Simulation summary

Compound; Symmetry; System; expt.; Functional; Remark; Result
Sn2PtS6; C2/m; -; -; r²SCAN+rVV10; -; cell volume per atom 21.7 Å^3/atom
ScRh2PtB; P4/mmm; -; -; PET-OMat-S (machine-learned potential); -; enthalpy of formation -0.79 eV/atom
LiCo2Si; Fm-3m; lattice parameters set to LiRh2Si values; -; AM05; -; magnetic moment per atom 0.00 μB per atom
InGaNAs; R3m; -1% (0001) biaxial strain; -; MACE-MPA-0 (machine-learned potential); -; cell volume per atom 19.3 Å^3/atom
MoP; P-6m2; +2% biaxial strain in the (11-20) plane; unstrained MoP (P-6m2): band gap = 0 eV (a metal, no gap); HSE; -; calculated E_gap 0.00 eV
LaAuZn2Ga; I4mm; -; -; r²SCAN; -; enthalpy of formation -0.61 eV/atom
InGa2SbAs4; Pmm2; -; -; r²SCAN; -; enthalpy of formation -0.14 eV/atom
La3TaO7; C2221; -; -; GGA-PBEsol; without LO-TO splitting; maximum zone-center phonon frequency (no LO-TO splitting) 807 cm⁻¹
Zr2Ir; I4/mmm; -; -; HSE; -; cell volume per atom 19.1 Å^3/atom
Sb2Al2N3P; P3m1; -; -; GGA-PBEsol; without LO-TO splitting; maximum zone-center phonon frequency (no LO-TO splitting) 769 cm⁻¹
PdNi2Al; P4/mmm; -; -; WC; -; "electronic density of states near the Fermi level (within about 0.2 eV) 0.883 states/eV per atom; mean magnitude of the group velocity on the Fermi surface 2.585 10⁵ m/s; spin polarisation in the vicinity of the Fermi level -45.82 %; largest on-site spin moment 0.306 μB"
Zr2CuZn6; P6/mmm; -; -; GGA-PBEsol; -; "elastic stiffness c33 133.7 GPa; elastic stiffness c44 36.20 GPa; Poisson's ratio (Voigt–Reuss–Hill average) 0.317; polycrystalline longitudinal elastic wave velocity v_l 4.689 km/s; aggregate shear-wave velocity V_S 2.428 km/s; Θ_D (elastic) 325.1 K"
In6N2PAs3; P3m1; -; -; GGA-PBEsol; -; bulk modulus K 69 GPa
Ba2IrZnO6; Fm-3m; +1% (001) biaxial strain; -; SCAN+rVV10; not the ground state; "electronic density of states near the Fermi level (within about 0.2 eV) 0.940 states/eV per atom; largest on-site spin moment 0.001 μB"
Ca6HfSe7S; I4mm; -; -; MACE-MPA-0 (machine-learned potential); -; "Hill shear modulus 28.61 GPa; polycrystalline Young's modulus (Hill) 70.31 GPa; maximum zone-centre vibrational frequency of the computational cell 250.4 cm⁻¹; ΔH_mix relative to Ca6HfS8 (Fm-3m) and Ca6HfSe8 (Fm-3m) 0.649 meV atom⁻¹; Poisson's ratio (Voigt–Reuss–Hill average) 0.229; polycrystalline longitudinal elastic wave velocity v_l 4.481 km/s"
TiV4W; F-43m; -; -; PET-OMat-S (machine-learned potential); -; enthalpy of formation -0.04 eV/atom